DFT results

formula  symmetry  case  expt.  functional  remark  result
Fe1 Mn5  No. 65  -  -  PBEsol  doubtful  density ρ 8.651 g cm⁻³; mean nearest-neighbour (NN) spacing 2.434 Å; a 3.496 Å; unit-cell parameter b 10.57 Å; length of lattice vector c 3.435 Å; mean interatomic distance between iron and its 12 nearest neighbouring atoms 2.447 Å
Ag2 In2 S1 Se1 Te2  No. 160  superlattice with a 2 + 2 repeat  -  r2SCAN  -  density ρ 5.548 g cm⁻³; mean nearest-neighbour (NN) spacing 2.676 Å; a 4.429 Å; length of lattice vector c 85.79 Å; mean interatomic distance between selenium and its 4 nearest neighbouring atoms 2.745 Å; mean interatomic distance between sulfur and its 4 nearest neighbouring atoms 2.661 Å
Ta4ReWMnCr  Pm  2 + 2 superlattice  -  r2SCAN  -  density ρ 16.08 g cm⁻³; mean nearest-neighbour (NN) spacing 2.668 Å; a 8.850 Å; unit-cell parameter b 3.139 Å; length of lattice vector c 8.926 Å; interaxial angle β in the conventional cell 90.04 °
hcp Nb  -  -  Nb (bc cubic, Im-3m): density 8.57 g/cm³ (293 K)  r2SCAN  -  density ρ 8.337 g cm⁻³; mean nearest-neighbour (NN) spacing 2.859 Å; a 2.859 Å; length of lattice vector c 5.228 Å; mean interatomic distance between niobium and its 12 nearest neighbouring atoms 2.975 Å
Ni1 Si4 Ta2 Zr1  No. 6  -  -  r2SCAN  -  density ρ 8.294 g cm⁻³; mean nearest-neighbour (NN) spacing 2.413 Å; a 4.902 Å; unit-cell parameter b 3.681 Å; length of lattice vector c 7.028 Å; interaxial angle β in the conventional cell 99.85 °
Mn1 S1 Se1  No. 164  superlattice with a 2 + 2 repeat  -  r2SCAN+rVV10  -  density ρ 4.704 g cm⁻³; mean nearest-neighbour (NN) spacing 2.393 Å; a 3.466 Å; length of lattice vector c 11.26 Å; mean interatomic distance between sulfur and its 3 nearest neighbouring atoms 2.353 Å; mean interatomic distance between selenium and its 3 nearest neighbouring atoms 2.473 Å
O4 Sn1 Ti1  No. 29  superlattice with a 2 + 2 repeat  -  r2SCAN  -  density ρ 5.768 g cm⁻³; mean nearest-neighbour (NN) spacing 1.951 Å; a 5.633 Å; unit-cell parameter b 9.289 Å; length of lattice vector c 5.075 Å; mean interatomic distance between titanium and its 6 nearest neighbouring atoms 1.976 Å
Fe1 Ge2 Ni1  No. 191  superlattice with a 2 + 2 repeat  -  PBEsol  -  density ρ 7.825 g cm⁻³; mean nearest-neighbour (NN) spacing 2.433 Å; a 4.935 Å; length of lattice vector c 15.68 Å; mean interatomic distance between iron and its 10 nearest neighbouring atoms 2.459 Å; mean interatomic distance between nickel and its 10 nearest neighbouring atoms 2.455 Å
As2 Mo1 Nb1  No. 7  superlattice with a 2 + 2 repeat  -  r2SCAN  -  density ρ 8.348 g cm⁻³; mean nearest-neighbour (NN) spacing 2.579 Å; a 4.827 Å; unit-cell parameter b 4.827 Å; length of lattice vector c 6.272 Å; interaxial angle β in the conventional cell 112.8 °
In1 Te1  No. 194  -  In1 Te1 (tetragonal, I4/mcm): density 6.29 g/cm³  r2SCAN  -  density ρ 6.569 g cm⁻³; mean nearest-neighbour (NN) spacing 3.134 Å; a 4.307 Å; length of lattice vector c 7.627 Å; mean interatomic distance between indium and its 6 nearest neighbouring atoms 3.134 Å
Mn4Fe  I4/m  -  -  PBEsol  -  density ρ 8.647 g cm⁻³; mean nearest-neighbour (NN) spacing 2.386 Å; a 6.184 Å; length of lattice vector c 2.768 Å; mean interatomic distance between manganese and its 8 nearest neighbouring atoms 2.398 Å
SnGeSe4  P2221  4 + 4 superlattice  -  r2SCAN  -  density ρ 4.635 g cm⁻³; mean nearest-neighbour (NN) spacing 2.444 Å; a 6.005 Å; unit-cell parameter b 20.11 Å; length of lattice vector c 6.018 Å; mean interatomic distance between germanium and its 4 nearest neighbouring atoms 2.373 Å
Co1 Ta1 Ti1 W1  No. 216  -  -  r2SCAN  -  density ρ 13.10 g cm⁻³; mean nearest-neighbour (NN) spacing 2.688 Å; a 6.207 Å; mean interatomic distance between tungsten and its 8 nearest neighbouring atoms 2.688 Å
wurtzite-derived Mg2PN3  -  -  a = 9.705 Å (powder X-ray diffraction, on the paper's own axes)  HSE06  -  density ρ 3.145 g cm⁻³; mean nearest-neighbour (NN) spacing 1.774 Å; a 9.701 Å; unit-cell parameter b 5.641 Å; length of lattice vector c 4.692 Å; mean interatomic distance between magnesium and its 4 nearest neighbouring atoms 2.098 Å
TiRhCu2Ni2  P-4m2  2 + 2 superlattice  -  r2SCAN  -  density ρ 9.032 g cm⁻³; mean nearest-neighbour (NN) spacing 2.459 Å; a 4.684 Å; length of lattice vector c 6.624 Å; mean interatomic distance between copper and its 6 nearest neighbouring atoms 2.352 Å; mean interatomic distance between nickel and its 6 nearest neighbouring atoms 2.332 Å
Au1 Cu1 La2 Pt2 Zn4  No. 11  superlattice with a 2 + 2 repeat  -  r2SCAN  -  density ρ 10.18 g cm⁻³; mean nearest-neighbour (NN) spacing 2.663 Å; a 8.380 Å; unit-cell parameter b 4.136 Å; length of lattice vector c 11.20 Å; interaxial angle β in the conventional cell 90.63 °
As2 Cu2 Ge1 S2 Si1  No. 160  superlattice with a 2 + 2 repeat  -  r2SCAN  -  density ρ 4.697 g cm⁻³; mean nearest-neighbour (NN) spacing 2.249 Å; a 3.807 Å; length of lattice vector c 74.64 Å; mean interatomic distance between germanium and its 4 nearest neighbouring atoms 2.392 Å; mean interatomic distance between silicon and its 4 nearest neighbouring atoms 2.342 Å
chalcopyrite AgAlS2  No. 122  -  density 3.94 g/cm³ (chalcopyrite), a = 5.707, c = 10.28 Å (chalcopyrite, 298 K)  HSE06  -  density ρ 3.868 g cm⁻³; a 5.738 Å; mean interatomic distance between aluminum and its 4 nearest neighbouring atoms 2.259 Å
B1 Y5  No. 166  -  -  r2SCAN  -  density ρ 4.295 g cm⁻³; mean nearest-neighbour (NN) spacing 3.100 Å; a 3.637 Å; length of lattice vector c 46.10 Å; mean interatomic distance between boron and its 6 nearest neighbouring atoms 2.607 Å
Al2 Ca2 Ga2 Ge1 Sn1  No. 65  superlattice with a 1 + 1 repeat  -  r2SCAN  -  density ρ 4.592 g cm⁻³; mean nearest-neighbour (NN) spacing 3.043 Å; a 8.916 Å; unit-cell parameter b 8.958 Å; length of lattice vector c 4.210 Å; mean interatomic distance between gallium and its 12 nearest neighbouring atoms 3.100 Å
Co1 Pt2  No. 139  -  -  PBEsol  -  density ρ 18.23 g cm⁻³; mean nearest-neighbour (NN) spacing 2.596 Å; a 2.700 Å; length of lattice vector c 11.22 Å; mean interatomic distance between cobalt and its 12 nearest neighbouring atoms 2.631 Å
As2 Bi1 Sb1 Sc4  No. 166  superlattice with a 2 + 2 repeat  -  r2SCAN  -  density ρ 5.882 g cm⁻³; mean nearest-neighbour (NN) spacing 2.810 Å; a 4.009 Å; length of lattice vector c 80.36 Å; mean interatomic distance between antimony and its 6 nearest neighbouring atoms 2.923 Å; mean interatomic distance between bismuth and its 6 nearest neighbouring atoms 2.985 Å
CsSnI3  R3m  -  -  PBEsol  doubtful: the k-mesh, or the interpolation on it, may be too coarse  density ρ 4.492 g cm⁻³; mean nearest-neighbour (NN) spacing 3.257 Å; a 8.683 Å; length of lattice vector c 10.74 Å; mean interatomic distance between tin and its 3 nearest neighbouring atoms 3.043 Å
Co3 Cu2 Ni3  No. 25  superlattice with a 1 + 1 repeat  -  PBEsol  -  density ρ 9.379 g cm⁻³; mean nearest-neighbour (NN) spacing 2.439 Å; a 2.445 Å; unit-cell parameter b 8.074 Å; length of lattice vector c 4.306 Å; mean interatomic distance between nickel and its 12 nearest neighbouring atoms 2.469 Å